InBN2 (R3m) by DFT (LDA) → E_f -0.37 eV/atom
silica (SiO2) (No. 180), +3% biaxial strain in the (10-10) plane, other dimensions held by revPBE → computed direct gap Eg,dir 5.633 eV; vs experimental value: unstrained SiO2 (P42/mnm): optical gap 8.75 eV (single crystal, 290 K, optical absorption threshold)